DFT results

LiBeN (P4/nmm) by HSE → calculated lowest direct bandgap 5.38 eV
PbTa2O6 (Pm) by HSE → calculated lowest direct bandgap 4.35 eV
Ba2InSbSe5 (Cmc21) by HSE → calculated lowest direct bandgap 2.03 eV
wurtzite LiF (No. 186) by HSE → calculated lowest direct bandgap 10.02 eV; vs experimental value: LiF (Fm-3m): band gap 13.6 eV (direct, at zone centre)
elpasolite Cs2NaYF6 by r²SCAN → calculated lowest direct bandgap 8.09 eV
RbTlS2 (No. 166) by HSE → calculated lowest direct bandgap 1.77 eV
Mn3NbO8 (No. 71) by HSE → calculated lowest direct bandgap 1.45 eV, density 5.29 g/cm³, energy relative to the most stable decomposition products 29 meV per atom
CsYMgS3 (No. 63) by HSE → calculated lowest direct bandgap 3.95 eV
Bi2GeTe4 (No. 166) by HSE06+D3 → calculated lowest direct bandgap 0.77 eV, density 7.82 g/cm³, energy relative to the most stable decomposition products 6 meV per atom; vs experimental value: band gap 0.2 eV, density 7.54 g/cm³ (hexagonal, experimental density)
YScTe2S2 (P1) by HSE → calculated lowest direct bandgap 0.44 eV
RbBaTiNbO6 (No. 160) by HSE → calculated lowest direct bandgap 3.92 eV, calculated E_g (with SOC) 3.90 eV
CaGe2B6 (No. 160) by r²SCAN → calculated lowest direct bandgap 2.48 eV
LuNiO3 perovskite (No. 14) by r²SCAN+U → calculated lowest direct bandgap 0.56 eV, calculated E_g (with SOC) 0.44 eV
LaSiO2N (No. 123) by HSE → calculated lowest direct bandgap 2.99 eV, calculated E_g (with SOC) 2.64 eV, density 6.90 g/cm³, energy relative to the most stable decomposition products 337 meV per atom
Te3Se3 (No. 146) by r²SCANh → calculated lowest direct bandgap 1.89 eV, density 5.13 g/cm³, energy relative to the most stable decomposition products 4 meV per atom; vs experimental value: Se0.5Te0.5 (alloy, P3121): optical gap 0.75 eV (approximate, nominal composition, optical absorption)
Bi2TeS2 (No. 160) by HSE → calculated lowest direct bandgap 1.36 eV